[GGA-PBEsol] Pb2O3 in P21/c: volume = 15 Å³/atom; vs measured: volume 15.28 Å³/atom (diffraction)
[r2SCAN+U, with HSE06's ε∞] Cs2Fe2ZrMo6O24 in P-1: highest vibration at Γ, with the longitudinal shift = 986 cm⁻¹, largest principal refractive index = 1.84
[Boltzmann equation in the hybrid HSE06] SrCu2O3 in Cmmm, temperature: 300: mean width of the phonons, as a share of their frequency, at 300 K by the Boltzmann equation in HSE06 = 2.44 %, share of the lattice thermal conductivity that is tunnelling between modes at 300 K by the Boltzmann equation in HSE06 = 4.42 %
[r2SCAN meta-GGA] Hf6C in #164: theoretical band gap = 0.0 eV
[r2SCAN meta-GGA] Co15Ti2Y2 in #166: volume = 13 Å³/atom
[r2SCAN meta-GGA] C40 NbSi2 in P6222, (11-22) surface: work function = 4.5 eV; vs measured: NbSi2 (P6222): work function 4.19 eV (298 K)
[r2SCAN+rVV10] PbSnTe2 in R-3m, (10-14) surface: surface energy = 0.3 J/m2
[HSE06, with r2SCAN's spin-orbit correction] HgIn2O4 in Fd-3m: theoretical band gap in the photodiode = 1.55 eV
[TASK] Ti2SnO6 in P-31m: theoretical excess of the least direct gap over the band gap in TASK = 0.44 eV
[r2SCAN+rVV10] Cd4NaP3 (10-17) in #166: surface energy = 0.6 J/m2
[r2SCAN meta-GGA] Cd2CaSb2 in #164: shear modulus = 23 GPa, Young's modulus = 58 GPa
[r2SCAN meta-GGA] GaV5C2 in #71: theoretical band gap = 0.0 eV
[r2SCAN+rVV10] Rb2S (100) in #62: surface energy = 0.3 J/m2
[r2SCAN+U, with HSE06's ε∞] V2CuO6 in #2: static dielectric constant = 11
[r2SCAN+U] ZnMnFe4O8 in F-43m, gap: HSE06, wavelength: 589, thickness: 500: theoretical Kane energy of the transition across the least direct gap = 0.04 eV
[HSE06 hybrid DFT] TiFeCoAl in F-43m: theoretical least direct gap = 1.45 eV
[r2SCAN+U with independent particles and r2SCAN+U's gap] Cr2BaRb2O8 in #166: Abbe number = 10.5, spread of the onset of absorption between polarisations = 0.00 eV, electronic permittivity by independent particles = 4.12, absorption coefficient at 589 nm = 0.00 per μm, limiting solar efficiency of a film 50 nm thick = 1.1 %
[r2SCAN meta-GGA] Mg2Ge2AsP3 (001) in #5: surface energy = 0.9 J/m2
[anisotropic Eliashberg theory in PBEsol] rock-salt HoS: superconducting temperature by anisotropic Eliashberg theory = 2.5 K
[the bands' velocities (r2SCAN, with PBEsol's spin-orbit correction)] ZnPd3Hf2 in #99: plasma energy in r2SCAN, with any correction for spin-orbit coupling = 3.54 eV
[r2SCAN meta-GGA] Cu2LaGe2 (103) in #139: surface energy = 1.0 J/m2
[r2SCAN meta-GGA] Pd7Fe5 in #123: density = 10.17 g/cm³, energy above competing phases = 10 meV/atom, cohesive energy = 4.47 eV/atom, states at Fermi level = 0.62 per eV per atom
[Ziman's formula (on r2SCAN's electron-phonon coupling, with PBEsol's spin-orbit correction)] CoThGe2 in #63: rise of the phonon-limited resistivity with temperature at 300 K in r2SCAN, with any correction for spin-orbit coupling = 0.357 % per K
[AMSET without the carriers' screening of phonons (r2SCAN's bands fitted to HSE06's, with spin-orbit coupling)] CdAg2SiS4 in #121: mobility of holes at 300 K by AMSET = 13 cm²/(V s), peak power factor with holes at 300 K by AMSET = 4.7 μW/(cm K²), Seebeck coefficient with 10¹⁹ holes per cm³ at 300 K by AMSET = 383 μV/K, peak figure of merit with holes at 300 K for an assumed lattice = 0.13, mobility of holes at 300 K by AMSET along the second-best axis = 20 cm²/(V s), rate at which polar phonons scatter holes in the pure crystal at 300 K = 99.1 per ps
[full matrix elements in PBEsol, on HSE06's bands] BeZn3Te4 in #121, carriers: both: electron mobility from full matrix elements = 540 cm²/(V s), hole mobility from full matrix elements = 160 cm²/(V s)
[BSE on r2SCAN] RhBiS in #198: linear dichroism of the S K edge = 0.00 Mb, depth of the S K edge's first peak under the conduction band by the Bethe-Salpeter equation = -0.3 eV
[r2SCAN meta-GGA] Ga4Cu4La3 in #71: shear modulus = 24 GPa, Young's modulus = 66 GPa
[r2SCAN meta-GGA] Sc3GeSe2 (010) in #71: surface energy = 0.7 J/m2
[r2SCAN meta-GGA] BiSbO5 in #19: formation energy = -1.0 eV/atom
[r2SCAN+rVV10] AlGeTe in #166: highest zone-centre line's slope with pressure = 7.05 cm⁻¹ per GPa, highest zone-centre line's Grüneisen parameter = 0.50, highest Raman-active line's slope with pressure = 7.05 cm⁻¹ per GPa, least Grüneisen parameter of a zone-centre line above 50 cm⁻¹ = -0.41, bulk modulus under hydrostatic pressure = 29 GPa, highest vibration at Γ, without the longitudinal shift = 405 cm⁻¹
[r2SCAN meta-GGA] BiCa2F in #129: density = 4.44 g/cm³, cohesive energy = 3.88 eV/atom, states at Fermi level = 0.018 per eV per atom
[GGA-PBEsol] AlCr3C2 MAX phase: largest atomic moment = 0.55 μB, magnetisation = 0.24 T, size of the spin polarisation at Fermi level = 9 %, lead of parallel spins over the best other order = 10 meV per magnetic atom